Computed values

With HSE06, we obtain for lanthanum rhodium oxide [Pbcm] a calculated band-gap energy of 2.26 eV. When LaRhO3 (Pnma) is measured, the band gap is 1.35 eV.
Calculations on the (001) surface of MnFe4Si3 [Amm2] with r2SCAN yield a surface energy σ of 2.03 J/m².
With r2SCAN, we obtain for KNbTeO$_{6}$ [Ima2] an E$_{f}$ of -2.06 eV atom⁻¹.
Calculations on fresnoite-type Rb$_{2}$V$_{3}$O$_{8}$ with r2SCAN+U yield an E$_{f}$ of -2.46 eV atom⁻¹.
Calculations on iron(III) vanadate-I with r2SCAN+U yield a site magnetic moment (max.) of 3.99 μ_B, a spontaneous magnetization of 0.00 T and an energy of the lowest non-ferromagnetic order relative to the ferromagnetic state of -10 meV per magnetic atom. Experiment gives it an ordered moment of 4.51 μB (for Fe, the largest of three sites, along the ellipse's major axis, at 2 K, by neutron diffraction).
With r2SCAN, we obtain for CuMgBe$_{2}$AlO$_{5}$ [R3m] an electronic dielectric permittivity ε$_{el}$ (r2SCAN meta-GGA) of 4.11.
With r2SCAN+U+rVV10, we obtain for the potassium cobalt oxide K$_{4}$Co$_{7}$O$_{14}$ [R3] a magnetic moment per atom of 0.00 Bohr magnetons per atom.
With r2SCAN+rVV10, we obtain for the tungsten molybdenum telluride W$_{5}$Mo$_{2}$Te$_{14}$ [Ama2] an E$_{f}$ of -0.13 eV atom⁻¹.
Calculations on Ca$_{15}$PoS$_{14}$ [P6$_{3}$/mmc] with r2SCAN yield a density of 2.93 g/cc, an energy relative to competing phases of 19 meV atom⁻¹ and a cohesive energy (E$_{coh}$) of 4.88 eV atom⁻¹.
With r2SCAN, we obtain for PdSn2 [I4/mcm] an incompressibility of 92 GPa.
Calculations on ZrTiGeSi$_{3}$ [C2] with PBEsol yield an atomic volume of 15.5 Å³/atom.
With a Pourbaix diagram (r2SCAN, with tabulated energies of ions and oxides), we obtain for the zirconium tantalum gallium carbide Zr$_{3}$Ta$_{2}$Ga$_{3}$C [P6$_{3}$/mcm] (pH: 7) a thermodynamic driving force for aqueous decomposition at pH 7 and a potential of 1.23 V of 7.38 eV atom⁻¹, a fraction of non-O, non-H atoms dissolved or released as gas at pH 7 and 1.23 V of 11 % and a volume ratio of oxygen-containing solid products to the parent phase at pH 7 and 1.23 V of 1.7.
Calculations on Li$_{2}$Si$_{2}$O$_{3}$Se$_{2}$ [P2] with r2SCAN yield an atomic volume of 18.7 Å³/atom.
With r2SCAN, we obtain for a (211)-oriented surface of Sr$_{2}$TiGeO$_{6}$ [Fm-3m] an E$_{vac}$ − E$_{VBM}$ of 6.48 eV.
Calculations on RuAsP [P212121] with r2SCAN yield a density of 7.30 g/cc, an energy relative to competing phases of 17 meV atom⁻¹ and a cohesive energy (E$_{coh}$) of 4.74 eV atom⁻¹. As measured, RuAsP (loellingite, Pnnm) has a density of 7.41 g/cm³ (298 K).
With r2SCAN, we obtain for the strontium calcium hafnium oxide SrCa$_{3}$Hf$_{4}$O$_{12}$ [R3c] a calculated band-gap energy of 5.19 eV.
With r2SCAN, we obtain for Ba$_{2}$Sr$_{2}$ZnSc$_{2}$HfO$_{8}$Te$_{2}$ [I-4m2] an incompressibility of 92 GPa.
Calculations on a (001)-oriented surface of Wadsley–Roth titanium niobate (on: cation) with r2SCAN+U yield an adsorption energy E$_{ads}$ of H$_{2}$O on a surface metal or metalloid cation of -0.63 eV, an adsorption energy E$_{ads}$ of NH$_{3}$ on a surface metal or metalloid cation of -0.83 eV and a ΔΔE_ads(H$_{2}$O − NH$_{3}$) at a metal/metalloid ion site of 0.20 eV.
With r2SCAN, we obtain for the iron aluminum silicide Fe$_{3}$Al$_{2}$Si$_{3}$ [P-1] (temperature: 300, doping: 20) a conductivity effective mass at an electron concentration of 10²⁰ cm⁻³ and 300 K of 3.47 m_e, an n-type N$_{v}$*K* at room temperature and a carrier density of 10²⁰ cm⁻³ of 2.3, a peak thermoelectric power factor (PF) for electrons at room temperature with a constant relaxation time of 10 fs of 16.6 μW/(cm K²), a (S²σ)_max for electron doping along the highest-PF axis (CRTA, τ = 10 fs, T = 300 K) of 25.5 μW/(cm K²), a best-to-worst-axis S²σ ratio at room temperature, at the electron concentration that maximises the best-axis S²σ of 4.2 and an inertial (conductivity) effective mass at room temperature with 10²⁰ holes/cm³ of 0.77 m_e.
With r2SCAN, we obtain for a (201)-oriented surface of Ti$_{2}$TcFe intermetallic [P4/mmm] a surface energy σ of 2.71 J/m².
Calculations on Sn(BF$_{4}$)F [P2$_{1}$] with r2SCAN+rVV10 yield an elastic shear modulus of 11 GPa and a Young's modulus (Y) of 28 GPa.
Calculations on the (103) surface of Sc2HfGe3 [Cmcm] with r2SCAN yield a vacuum work function of 4.14 eV.
Calculations on the nickel iridium aluminum silicide Ni$_{6}$IrAl$_{6}$Si$_{2}$ [R-3m] with OFR2 yield an atomic volume of 12.3 Å³/atom.
With r2SCAN, we obtain for the lanthanum neodymium oxide LaNdO$_{3}$ [R3c] an atomic volume of 17.1 Å³/atom.